monoclinic KNO2 (potassium nitrite) (No. 8), temperature: 300; self-consistent phonons (a learned potential corrected by r2SCAN, on DFT's structure as the potential relaxed it when warm); minimum static SCPH frequency in the supercell at 300 K with a machine-learned potential corrected to r2SCAN: 24 cm-1; static ω of the softest cell-doubling phonon (T = 300 K, SCPH, r²SCAN-corrected ML potential): 36 cm-1; lowest static optical phonon frequency at Γ (SCPH, r²SCAN-corrected potential, 300 K): 84 cm-1; SCPH static frequency of the lowest Γ-point optical mode (if polar) at 300 K with an r2SCAN-corrected MLIP: 84 cm-1; SCPH anharmonicity parameter σ at T = 300 K with quantum nuclear motion, using an interatomic potential corrected to the r2SCAN level: 0.42; equilibrium volume at 300 K (SCPH, r2SCAN-corrected MLIP): 18.77 Å³/atom; vs experimental value: volume = 18.41 Å³/atom (diffraction)
orthorhombic Sb1 Sc1 Te3 (No. 62); r2SCAN, on the structure from r2SCAN+rVV10; ε_∞ (r2SCAN): 12.83
tetragonal Ag2 Be1 S4 Sn1 (No. 121); r²SCAN; clamped-ion permittivity ε_∞ computed with the r2SCAN functional: 6.69
Ba3Al10TiO20 (C2/m), (11-1) surface; r²SCAN; surface energy σ: 1.5 J/m2